Computed values

At the LDA level, the (110) surface plane of chalcopyrite MgGeAs₂ (8.4 Å film) shows an electron affinity of 4.4 eV.
At the revTPSS level, the (112̄0) surface plane of B₃As₂Sb (space group P3m1) (7.0 Å film) shows an electron affinity of 4.7 eV.
According to PBE, a sheet of W₂MoS₃Se₃ (remark: doubtful) has an electron affinity of 3.5 eV.
According to LDA, the (112̄0) surface plane of ScNbCo₂Sb₂ (space group R3m) (4.2 Å film) has an electron affinity of 4.1 eV.
At the PBE level, the (112̄0) surface plane of ordered Mg₀.₅Cd₀.₅Se (space group R3̄m) (3.9 Å film) shows an electron affinity of 4.1 eV.
According to PBEsol, the (010) surface plane of In₂Ga₂PAs₃ (space group Cm) (6.2 Å film) has an electron affinity of 4.8 eV.
At the PBEsol level, the (112̄0) surface plane of ordered MgS₀.₂₅Se₀.₇₅ (space group P6̄m2) (8.9 Å film) shows an electron affinity of 3.2 eV.
According to PBEsol, the (100) surface plane of rutile SnO₂ (4.8 Å film) has an electron affinity of 6.2 eV. In experiments on SnO2 (P42/mnm), the electron affinity is 4.8 eV.
At the PBEsol level, the (112̄0) surface plane of h-WO₃ (space group P6/mmm) (12.3 Å film) shows an electron affinity of 6.3 eV. Experiment gives WO3 (P21/c) an electron affinity of 6.4 eV.
At the LDA level, the (110) surface plane of α-CuInSe₂ (8.1 Å film) shows an electron affinity of 4.7 eV. When CuInSe2 (chalcopyrite, I-42d) is measured, the electron affinity is 4.6 eV (300 K).
According to PBEsol, the (110) surface of zinc-blende BP (space group F-43m) (8.0 Å film) has an electron affinity of 5.2 eV.
According to r²SCAN, the (100) surface plane of rutile-type ZrO₂ (12.3 Å film) has an electron affinity of 3.7 eV. Experiment gives ZrO2 (phase not stated) an electron affinity of 2.5 eV.
At the optB86b-vdW level, a sheet of β-GaSe (space group P6₃/mmc) (2 layers) shows an electron affinity of 4.1 eV. Experimentally, GaSe (phase not stated) has an electron affinity of 3.35 eV.
At the PBE+D3(BJ) level, a sheet of Ga₆TeSe₅ (space group Cm) (1 layer) (remark: doubtful) shows an electron affinity of 3.8 eV.
According to vdW-DF-C09, the (100) surface plane of FeAlF₅ (space group Immm) (5.4 Å film) has an electron affinity of 4.7 eV.
According to LAK, the (001) surface of TiO2 (space group Pnma) (18.0 Å film) has an electron affinity of 3.8 eV. In experiments on TiO2 (rutile, P42/mnm), the electron affinity is 4 eV (single crystal, derived from Au barrier height, assuming effective mass 9 m0, Au Schottky barrier).
At the PBE+D3 level, the (11-20) surface of Ga4AlSb5 (space group R3m) (8.7 Å film) shows an electron affinity of 3.8 eV.
At the HSE06@PBE level, a sheet of MoSeS (remark: doubtful) shows an electron affinity of 3.5 eV.
According to r2SCAN+D4, the (110) surface of chalcopyrite AgGaS2 (space group I-42d) (6.1 Å film) has an electron affinity of 3.8 eV.
At the LDA level, the (112̄0) surface plane of CdHg₂Te₃ (space group P3m1) (4.6 Å film) shows an electron affinity of 3.7 eV.
According to PBEsol, a Se atom occupying a S lattice site in a sheet of SiS₂ (1 in 24) has an electron affinity of 3.9 eV.
At the PBE level, the (11-20) surface of GdAgS2 (space group R3m) (4.4 Å film) shows an electron affinity of 3.8 eV.
At the LDA level, the (112̄0) surface plane of ordered Cd₀.₅Zn₀.₅Se (space group P3m1) (4.1 Å film) shows an electron affinity of 3.7 eV.
According to rSCAN, the (001) surface of cotunnite-type SrH2 (space group Pnma) (10.8 Å film) has an electron affinity of 1.2 eV.
At the LDA level, the (010) surface plane of orthorhombic FeS₂ (13.5 Å film) (remark: doubtful) shows an electron affinity of 5.0 eV.
At the r²SCAN level, the (11-20) surface of Cs2O (space group R-3m) (10.7 Å film) shows an electron affinity of 1.2 eV. In experiments on Cs2O (R-3m), the electron affinity is 0.6 eV (n-type).
At the PBEsol level, a sheet of ordered Sn₀.₅Ge₀.₅C shows an electron affinity of 3.0 eV.
At the PBEsol level, the (11-20) surface of In3As2Sb (space group P3m1) (4.4 Å film) shows an electron affinity of 3.7 eV.
At the HSE06@PBE level, the (001) surface plane of rock-salt CaSe (space group Fm3̄m) (8.9 Å film) shows an electron affinity of 1.9 eV. Experiment gives CaSe (Fm-3m) an electron affinity of 2.32 eV (temperature dependence of conductivity and thermionic emission).
At the rev-vdW-DF2 level, a sheet of dibasic lead sulfate (Pb₃SO₆) (space group P2₁/m) (1 layer) shows an electron affinity of 3.4 eV.
According to r²SCAN, a sheet of PbBr₂ (space group Cmce) (4 layers) has an electron affinity of 4.2 eV.
According to HSE06@PBE, a (110) film of ordered K₀.₅Na₀.₅H (about 10 Å thick ({100} on the underlying cubic axes)) has an electron affinity of 0.7 eV.